## TaAlGe in I4mm
RPA@r2SCAN results
formation energy: -0.11 eV per atom

## cubic Ta-Ir-Rh compound Ta6IrRh in Pm-3
PBEsol results
formation energy: -0.40 eV per atom

## orthorhombic C3H3BrO2 in Cmc21, at 3 GPa
rVV10 results
calculated smallest direct gap: 2.640 eV

## tetragonal Rb3MnO4 (rubidium manganese oxide) in I-42m, fixed K3MnO4 cell
DD-RSH-CAM results
calculated band gap: 6.09 eV

## monoclinic ordered SnSe1.25S0.75 in Pm
r2SCAN+D3(BJ) results
remark: doubtful
mean electron effective mass: 0.48 electron masses

## monoclinic Cu2NiO2 (copper nickel oxide) in C2/c, moments alternating up-down-up-down
PBEsol+U results
largest spin moment on one atom: 1.614 μB
energy relative to the parallel start: 12.34 meV per Ni atom

## ZrNbSe2Te2 in P3m1
rev-vdW-DF2 results
remark: doubtful: it includes the strain energy of another functional's geometry
formation energy: -0.84 eV per atom

## tetragonal ScIrFeB2 (scandium iridium iron boride) in I-4m2
r2SCAN results
lattice constant a: 3.563 Å
lattice constant c: 9.031 Å
density: 9.114 g/cm³
mean distance to the nearest neighbour: 2.166 Å

## orthorhombic LaPdSi2 (lanthanum palladium silicide) in Cmcm, (001) in-plane biaxial strain of +0.75%
PBEsol results
volume: 19.3 Å³ per atom

## cubic Co in P4132, (001) in-plane biaxial strain of -1.2%
EAM (force field) results
volume: 11.4 Å³ per atom
lab value: unstrained Co (Fm-3m): volume 11.13 Å³/atom (291 K, diffraction)

## monoclinic Bi6S2Se4Te3 in C2/m
PET-MAD-S 1.6+D3(BJ) (machine-learned potential) results
formation energy: -0.37 eV per atom

## monoclinic CLa2Mn2Si2 in C2/m
r2SCAN results
volume: 18.2 Å³ per atom

## SrGe2Se3 in Immm
OFR2 results
formation energy: -0.78 eV per atom

## orthorhombic ordered La2GeS0.5Se0.5 in Cmmm, at 0.5 GPa
HSE06 results
density of states within about 0.2 eV of the Fermi level: 0.169 states/eV per atom

## tetragonal Li-Cu compound Li8Cu in I4/mmm, (100) in-plane biaxial strain of +1%
r2SCAN results
remark: doubtful
lattice constant c: 4.172 Å
longest distance from Cu to its first shell of neighbours: 2.838 Å

## orthorhombic Mg-Co-Sn compound MgCoSn2 in Cmcm
PET-OMat-S (machine-learned potential) results
shear modulus (Hill average): 29.67 GPa
Young's modulus (Hill average): 78.19 GPa
Poisson's ratio (Hill average): 0.317
longitudinal speed of sound in a polycrystal: 4.037 km/s
transverse speed of sound in a polycrystal: 2.088 km/s
elastic Debye temperature: 258.3 K

## thiourea (CH4N2S) in Pnma, at 8 GPa
rVV10 results
volume: 8.1 Å³ per atom
lab value: CH4N2S (Pnma) at ambient pressure: volume 11.27 Å³/atom (diffraction)

## NiRh3Co4 in P4mm, -2.25% uniaxial strain along [110], other dimensions held
r2SCAN results
density of states within about 0.2 eV of the Fermi level: 1.063 states/eV per atom
spin polarisation near the Fermi level: -31.44 %
largest spin moment on one atom: 1.963 μB

## orthorhombic BaSrIrO4 (barium strontium iridium oxide) in Cmmm
PBEsol results
volume: 14.4 Å³ per atom

## monoclinic C6H8N2O2 in P21/c, at 2 GPa
GAM results
calculated smallest direct gap: 2.307 eV

## TiCoCu in I4mm
r2SCAN results
remark: doubtful: it includes the strain energy of another functional's geometry
energy relative to the Cmcm structure: 11.24 meV/atom

## chalcopyrite AgInSe2 in I-42d
LDA results
reflectance at 589 nm: 32.42 %
refractive index at 589 nm: 3.040
extinction coefficient at 589 nm: 1.293
refractive index at 193 nm: 1.717
extinction coefficient at 193 nm: 2.011
lab value: refractive index 2.62 (chalcopyrite, at 10600 nm)

## NaLiZnS2 in P3m1, +1.5% biaxial strain in the (0001) plane
TASK results
hole mass (harmonic mean over directions): 0.996 m_e

## tetragonal TiTaGe (titanium tantalum germanide) in P4/nmm
PBEsol results
lowest optical phonon at the zone centre (negative if imaginary): 106.0 cm⁻¹
reflectance at 589 nm: 53.28 %
refractive index at 589 nm: 3.584
extinction coefficient at 589 nm: 3.110
refractive index at 193 nm: 1.892
extinction coefficient at 193 nm: 2.509

## La2CrAlO6 in P4/mmm
WC results
remark: not the ground state
net magnetic moment: 0.30 μB per atom

## tetragonal Sc-Co-Cu compound Sc4CoCu3 in P4/mmm
HSE06 results
remark: doubtful
largest spin moment on one atom: 1.568 μB

## ZnAl2Se4 in R-3m, +2% biaxial strain in the (0001) plane
HSE06+D3 results
mean electron effective mass: 0.18 electron masses

## Rb3CrTe4 in I-43m
SevenNet-l3i5 (machine-learned potential) results
elastic constant C11: 11.37 GPa
elastic constant C12: 8.13 GPa
elastic constant C44: -3.62 GPa

## tetragonal MnB (manganese boride) in I41/amd
r2SCAN results
calculated band gap: 0.00 eV
lab value: MnB (Pnma): band gap 0 eV (a metal, no gap)

## monoclinic ordered Mg0.25Cd0.75Te in Pc
HSE06 results
volume: 34.9 Å³ per atom

## trigonal ZnO (zinc oxide) in P3m1, (0001) in-plane biaxial strain of +1.2%
r2SCAN results
volume: 12.0 Å³ per atom
lab value: unstrained ZnO (P63mc): volume 11.90 Å³/atom (293 K, diffraction)

## HfTiBr6 in P-31m, +3% biaxial strain in the (11-20) plane
r2SCAN+D3(BJ) results
lattice constant a: 6.803 Å
lattice constant c: 6.262 Å
density: 4.771 g/cm³
mean distance to the nearest neighbour: 2.624 Å
strain normal to the (11-20) plane: -1.181 %